Computed values

We ran DFT-PBEsol on LaVN2F2 [Imma] (remark: doubtful) and found that its hole mass (harmonic mean over directions) is 1.319 m_e. When a (001)-oriented surface of aluminium (Al) [Fm-3m, no. 225] (6.0 Å thick layer) is calculated with optB88-vdW, the work function is 4.57 eV. When it is measured, the work function is 4.41 eV (fcc, (001) face). When a (110)-oriented Li2PdGa surface [F-43m, no. 216] (10.6 Å thick layer) is calculated with DFT-PBEsol, the work function is 3.77 eV. We ran DFT-PBEsol on a (010)-oriented surface of ditantalum pentoxide (Ta2O5) [Pmmn, no. 59] (6.5 Å thick layer) and found that its electron affinity is 3.68 eV. As measured, Ta2O5 (phase not stated) has an electron affinity of 3.2 eV. When a neutral Si-on-C antisite (site 5 of 5) in Si6C5Ge [Cm] (24-atom cell) is calculated with DFT-PBEsol, the density of states within about 0.4 eV of the Fermi level is 0.091 states/eV per atom. We ran DFT-PBE on a (11-20)-oriented ferroelectric lithium metaniobate surface [R3c, no. 161] (10.1 Å thick layer) and found that its ionization energy is 7.11 eV. When the Bi_Sb⁰ defect in a sheet of Bi4Sb2Te9 (30-atom host supercell) is calculated with PBEsol+D3(BJ), the ionization energy is 5.26 eV. We ran DFT-r2SCAN on the Hf_Ta defect in Li2TaSbO6 [R3, no. 146] (1/4 substitution) and found that its lattice constant a is 5.138 Å, its lattice constant c is 13.78 Å, its mean distance from the doped site to its 6 nearest neighbours is 2.059 Å and its change in volume per atom is 1.127 %. When the Pb_i⁰ defect in Pb2Bi2Te5 [P-3m1, no. 164] (36-atom supercell, referenced to the pure elements) is calculated with r2SCAN+rVV10, the formation energy is 0.17 eV. When a (110)-oriented RhAl3 surface [P4/mmm, no. 123] (6.0 Å thick layer) is calculated with WC, the surface energy is 1.73 J/m². We ran DFT-PBE on AlGa3P2As2 [R3m, no. 160] and found that its density is 4.182 g/cm³, its mean distance to the nearest neighbour is 2.410 Å, its lattice constant a is 3.980 Å, its lattice constant c is 38.89 Å, its mean distance from Al to its 4 nearest neighbours is 2.433 Å and its mean distance from Ga to its 4 nearest neighbours is 2.436 Å. We ran PBE+D3(BJ) on a two-dimensional crystal of aluminium nitride (AlN) and found that its electron affinity is 2.40 eV. We ran MACE-MPA-0+D3(BJ) (machine-learned potential) on MgSn5O6 [Pmm2, no. 25] and found that its lowest optical phonon at the zone centre (negative if imaginary) is 48.61 cm⁻¹. We ran DFT-HSE06 on InGaS2 [R3m] and found that its calculated band gap is 1.79 eV. We ran DFT-PBE on a neutral Al-on-N antisite in Sc3AlN [Pm-3m] (40-atom cell) and found that its density of states within about 0.4 eV of the Fermi level is 0.468 states/eV per atom. When the Ge_As defect in GaInAsSb [P3m1, no. 156] (1/9 substitution) is calculated with DFT (LDA), the calculated gap between filled and empty levels is 0.000 eV. We ran r2SCAN+D3(BJ) on a two-dimensional crystal of alpha-platinic oxide [P-3m1, no. 164] (thickness of 4 layers) and found that its calculated band gap is 1.69 eV. In the lab, PtO2 (P-3m1) shows a band gap of 1.3 eV (film, optical). When the In_Sb⁰ defect in ordered In0.5Al0.5Sb [I-42d, no. 122] (32-atom host supercell) is calculated with DFT-PBEsol, the mean outward shift of the defect site's first shell of neighbours is 0.019 Å and the largest shift of a host atom is 0.146 Å. When a film, in (111) orientation, of Mg3Sc (roughly 8 Å in thickness, outermost Mg sites occupied by Pd) is calculated with DFT-PBEsol, the work function is 3.65 eV. When a two-dimensional crystal of cadmium dichloride (CdCl2) [R-3m, no. 166] (1 ML) is calculated with r2SCAN+D3(BJ), the electron effective mass is 0.47 electron masses. We ran DFT (LDA) on a (111)-oriented surface of red copper oxide (Cu2O) [Pn-3m, no. 224] (7.5 Å thick layer) and found that its electron affinity is 4.72 eV. In experiments on Cu2O (cuprite, Pn-3m), the electron affinity is 3.1 eV (300 K, approximate). When a (110)-oriented VPtNi surface [Pmmm, no. 47] (4.3 Å thick layer) is calculated with DFT-PBE, the density of states within about 0.2 eV of the Fermi level is 0.754 states/eV per atom. When monoclinic GaAlO3 [C2/m] is calculated with DFT-PBEsol, the formation energy is -2.55 eV per atom. We ran DFT-PBE on InGaScAlO6 [Cm, no. 8] and found that its electron effective mass is 0.35 electron masses.